Within B3LYP, a neutral Se vacancy (6-fold site) in HfSe5 (Cmcm) (36-atom cell) is found to have a calculated largest eigenvalue gap in the neighborhood of the Fermi level of 1.399 eV and a calculated energy of the lowest unoccupied state relative to the highest occupied state of 1.399 eV.
A neutral carbon interstitial ($\mathrm{C_{i}}$) in CsRbPtC$_2$ (P3m1) (30-atom host supercell) was studied in DSH (remark: doubtful), where its calculated largest eigenvalue gap in the neighborhood of the Fermi level equals 1.714 eV and its calculated energy of the lowest unoccupied state relative to the highest occupied state equals 1.714 eV.
Within HSE06, a two-dimensional crystal of titanium disulphide is found to have a calculated largest eigenvalue gap in the neighborhood of the Fermi level of 0.556 eV and a calculated energy of the lowest unoccupied state relative to the highest occupied state of 0.556 eV.
NaMoTl$_2$F$_6$ (Fm-3m) was studied in r²SCAN, where its calculated largest eigenvalue gap in the neighborhood of the Fermi level equals 1.621 eV and its calculated energy of the lowest unoccupied state relative to the highest occupied state equals 1.621 eV.
Within GGA-PBEsol, Y substituting for Bi in rhombohedral BiAlO3 (R3c) (12.5% Y) is found to have a calculated largest eigenvalue gap in the neighborhood of the Fermi level of 3.005 eV and a calculated energy of the lowest unoccupied state relative to the highest occupied state of 3.005 eV.
Within evGW0@r2SCAN, Hf substituting for Ti (site 2 of 2) in Th2S3-type Ti2O3 (Pnma) (1 in 16) (remark: doubtful) is found to have a calculated largest eigenvalue gap in the neighborhood of the Fermi level of 0.566 eV and a calculated energy of the lowest unoccupied state relative to the highest occupied state of 0.566 eV. Experimentally, undoped Ti2O3 (corundum) has a band gap of 0.1 eV (approximate, low-temperature semiconducting phase).
Zr$_3$GeO$_8$ (I-42m) was studied in DD-PBE0, where its calculated largest eigenvalue gap in the neighborhood of the Fermi level equals 6.129 eV and its calculated energy of the lowest unoccupied state relative to the highest occupied state equals 6.129 eV.
corundum-type diindium trioxide was studied in HISS, where its calculated largest eigenvalue gap in the neighborhood of the Fermi level equals 3.735 eV and its calculated energy of the lowest unoccupied state relative to the highest occupied state equals 3.735 eV. Measurements on it find an optical gap of 3.7 eV (corundum (α)).
Within r²SCAN, a neutral missing sodium atom ($\mathrm{v_{Na}}$) in Na$_2$Li$_2$HfO$_4$ (C2/m) (27-atom host supercell) is found to have a calculated largest eigenvalue gap in the neighborhood of the Fermi level of 3.970 eV and a calculated energy of the lowest unoccupied state relative to the highest occupied state of 0.054 eV.
Within LDA, PbFCl-type lanthanum sulfofluoride is found to have a calculated largest eigenvalue gap in the neighborhood of the Fermi level of 1.153 eV and a calculated energy of the lowest unoccupied state relative to the highest occupied state of 1.153 eV. Experimentally, it has a band gap of 2.71 eV (powder, diffuse reflectance).
A neutral missing francium atom ($\mathrm{v_{Fr}}$) in Fr$_2$TaSCl$_5$ (I4mm) (36-atom host supercell) was studied in GGA-PBEsol, where its calculated largest eigenvalue gap in the neighborhood of the Fermi level equals 2.185 eV and its calculated energy of the lowest unoccupied state relative to the highest occupied state equals 0.000 eV.
Ca$_3$ScCoO$_6$ (R-3c) was studied in PBE0, where its calculated largest eigenvalue gap in the neighborhood of the Fermi level equals 5.457 eV and its calculated energy of the lowest unoccupied state relative to the highest occupied state equals 5.457 eV.
Se substituting for Si (site 2 of 2) in 4H-SiC (P63mc) (1 in 16) was studied in r²SCAN, where its calculated largest eigenvalue gap in the neighborhood of the Fermi level equals 0.946 eV and its calculated energy of the lowest unoccupied state relative to the highest occupied state equals 0.000 eV. Experiment gives undoped SiC (4H, P63mc) a band gap of 3.26 eV (indirect).
CaLa$_2$Se$_4$ (I-42d) was studied in rev-vdW-DF2, where its calculated largest eigenvalue gap in the neighborhood of the Fermi level equals 1.834 eV and its calculated energy of the lowest unoccupied state relative to the highest occupied state equals 1.834 eV.
Within HSE06, Al$_3$B$_2$As$_5$ (Cm) is found to have a calculated largest eigenvalue gap in the neighborhood of the Fermi level of 1.405 eV and a calculated energy of the lowest unoccupied state relative to the highest occupied state of 1.405 eV.
A silver-for-indium substitution ($\mathrm{Ag_{In}}$) in monoclinic indium digermanate (site fraction 1/6) was studied in evGW0@r2SCAN (remark: doubtful), where its calculated largest eigenvalue gap in the neighborhood of the Fermi level equals 2.171 eV. Measurements on undoped In2Ge2O7 (C2/m) find a band gap of 4.43 eV.